Calculated properties

NpB6O12 (space group P1) was studied in r²SCAN+rVV10, where its volume equals 11.1 Å³/atom. Within r²SCAN+rVV10, Bi2 Ca7 S10 (space group #12) (non-spin-polarized) is found to have a volume of 24.2 Å³/atom. Within r2SCAN, LaNiGa7 (space group Cmcm) is found to have a volume of 18.1 Å³/atom. Within r²SCAN+rVV10, Cl1 In1 S1 (space group #160) is found to have a volume of 24.6 Å³/atom. Within r2SCAN, Pt2Ge (space group I4/mmm) is found to have a volume of 16.6 Å³/atom. Ni1 S6 Ta2 (space group #12) was studied in r²SCAN+rVV10, where its volume equals 19.0 Å³/atom. Within r2SCAN, Ge2 P1 S1 Zr2 (space group #99) is found to have a volume of 17.9 Å³/atom. O1 Sc2 (space group #164) was studied in r²SCAN+rVV10, where its volume equals 15.3 Å³/atom. Mg2 Se1 Te3 Zn2 (space group #115) was studied in r2SCAN, where its volume equals 29.2 Å³/atom. CeNb2C3 (space group C2/m) was studied in r2SCAN, where its volume equals 13.0 Å³/atom. Within r2SCAN, gadolinium orthoaluminate (space group #194) is found to have a volume of 12.2 Å³/atom. As measured, GdAlO3 (Pnma) has a volume of 10.38 Å³/atom (295 K, diffraction). Bi2 O12 Pb1 Sc2 Sn1 (space group #35) was studied in r²SCAN+rVV10, where its volume equals 12.8 Å³/atom. Within r2SCAN, Ta9W12SnBi (space group P4/nmm) is found to have a volume of 17.8 Å³/atom. Ba2AlTaO6 (space group Fm-3m) was studied in HSE06, where its volume equals 12.6 Å³/atom. In5 N8 Zn7 (space group #156) was studied in r²SCANh, where its volume equals 15.6 Å³/atom. Cu2 O7 Th1 Ti2 (space group #63) was studied in HSE06, where its volume equals 12.5 Å³/atom. Ga11 Sb12 Tl1 (space group #156) was studied in r²SCAN+rVV10, where its volume equals 29.1 Å³/atom. Ba2ThAs2Se (space group R-3m) was studied in r²SCAN+rVV10, where its volume equals 32.7 Å³/atom. KLa4Ti12Bi18 (space group C2/m) was studied in r²SCAN+rVV10, where its volume equals 25.9 Å³/atom. Hf2Au (space group P63/mmc) was studied in r2SCAN, where its volume equals 20.9 Å³/atom. In experiments on Hf2Au (I4/mmm), the volume is 20.19 Å³/atom (diffraction). Within r²SCAN+rVV10, Al1 C3 F1 N1 Si3 (space group #164) is found to have a volume of 10.7 Å³/atom. Within r²SCAN+U, As8 Co1 Li6 O24 (space group #5) is found to have a volume of 11.8 Å³/atom. O13 Sr6 Te2 (space group #1) was studied in r2SCAN, where its volume equals 15.9 Å³/atom. Zr2SnN (space group P63/mmc) was studied in r2SCAN, where its volume equals 17.3 Å³/atom.